crystal  symmetry  system  functional  result  observed
(1 1 0)-oriented tetragonal HfNbN2 surface  P4/mmm  -  r²SCAN+rVV10  E_vac − EF 2.69 eV  -
triclinic Cu8Ti15IrO40  P1  -  DFT-HSE06  calculated band gap 1.83 eV  -
orthorhombic CaMgO2  Pmmn  -  DFT-r2SCAN  shear elastic modulus 93 GPa; modulus of elasticity in tension 226 GPa  -
trigonal YbMn2Sb2  P-3m1  -  DFT-r2SCAN  density ρ 6.83 g/cm³; E_hull (compound itself excluded from the hull) -63 meV atom⁻¹; atomization energy per atom 3.34 eV/atom; total DOS at the Fermi energy 0.13 per eV per atom  -
orthorhombic ScPdGa  Pnma  neutral Ga vacancy (VGa)  DFT-PBEsol  vacancy-induced change in total magnetic moment 0.00 μB  -
(0001)-oriented trigonal WSeS surface  P-3m1  -  r²SCAN+rVV10  valence band maximum below the vacuum level 5.83 eV  -
(20-21)-oriented hexagonal TiMnGe surface  P-62m  -  DFT-r2SCAN  surface formation energy 1.79 J/m²  -
orthorhombic KAlSb4  Pnma  neutral Al vacancy (VAl)  r²SCAN+rVV10  vacancy-induced change in total magnetic moment 1 μB  -
(1 0 0)-oriented tetragonal MgZr3N4 surface  I4/mmm  -  DFT-r2SCAN  r2SCAN molecular adsorption energy of H2O -0.65 eV  -
(1 1 0)-oriented half-Heusler LiMgP surface  -  -  r²SCAN+rVV10  surface formation energy 0.95 J/m²  -
triclinic Zn8Be7AuS16  P1  -  DFT-r2SCAN  cell volume per atom 17.4 Å^3/atom  -
tetragonal HgZn4TeSe4  I-4m2  -  r²SCAN+rVV10  E_form -0.63 eV/atom  -
YSi2  P6/mmm  dilute Rh solute  DFT-r2SCAN  ΔH_sol(Rh) -3.13 eV; dissolution energy of rhodium at saturation -0.97 eV; Rh solute misfit volume ΔV -2.3 Å³  -
Na2Ti2Si2O9  Pbcn  -  DFT-r2SCAN  cell volume per atom 11.0 Å^3/atom  volume = 11.01 Å³/atom (diffraction)
orthorhombic Sc3Sn7  Cmmm  -  DFT-r2SCAN  bulk modulus B 68 GPa  -
B2CS  I-42d  (110) surface  r²SCAN+rVV10  surface formation energy 1.95 J/m²  -
LiY(SO4)2  I-4  -  DFT-HSE06  calculated Eg^dir 7.25 eV  -
EuInN  Cmcm  neutral N vacancy, N-rich  DFT-r2SCAN  defect formation enthalpy ΔHf 1.81 eV  -
monoclinic Ca2Si5N8  Cc  -  r²SCAN's harmonic phonons, and in part a learned potential's expansion of a structure that it relaxed and DFT didn't  band gap shift due to zero-point motion, with phonons from r2SCAN -477 meV; band-gap shift ΔEg at 300 K from the static-lattice value, using r2SCAN phonons -567 meV; slope of Eg(T) near 300 K with phonons from r2SCAN -0.545 meV/K  -
Ba12Ru3VO28  P1  -  DFT-r2SCAN  E_form -2.12 eV/atom  -
K3InP2  Ibam  (121) surface  DFT-r2SCAN  surface formation energy 0.31 J/m²  -
SnIrS  P21/c  (010) surface  DFT-r2SCAN  surface formation energy 1.26 J/m²  -
orthorhombic ScHf2Sn  Cmcm  -  DFT-r2SCAN  cell volume per atom 23.4 Å^3/atom  -
S8O  Pca21  -  DFT-HSE06  calculated band gap 3.19 eV  -
MgOsO4  Cmmm  -  DFT-r2SCAN  cell volume per atom 10.8 Å^3/atom  -
orthorhombic InAlBiAs  I212121  -  DFT-r2SCAN  shear elastic modulus 27 GPa; modulus of elasticity in tension 68 GPa  -
rhombohedral BiGaO3  R3c  -  r²SCAN+rVV10  cell volume per atom 12.0 Å^3/atom  -
orthorhombic BiScS3  Pnma  -  r²SCAN+rVV10, without spin-orbit coupling, over all directions  electron band mass 0.42 m_e  -
monoclinic GaIrO4  P21/c  -  DFT-r2SCAN  density ρ 8.72 g/cm³; E_hull (compound itself excluded from the hull) -4 meV atom⁻¹; atomization energy per atom 4.90 eV/atom; total DOS at the Fermi energy 0.09 per eV per atom  -
(01-12)-oriented rhombohedral AgSbTe2 surface  R-3m  -  DFT-PBEsol  surface formation energy 0.35 J/m²  -
orthorhombic Cu3Se2S  Imm2  -  r²SCAN+rVV10  density ρ 5.58 g/cm³; E_hull (compound itself excluded from the hull) 22 meV atom⁻¹; atomization energy per atom 3.69 eV/atom; total DOS at the Fermi energy 0.77 per eV per atom  -
Hf3SnO8  P2  -  DFT-r2SCAN  flatness of the Wulff polyhedron 1.12; area fraction of the dominant facet family in the Wulff shape 32 %; Wulff shape sphericity Ψ 0.92  -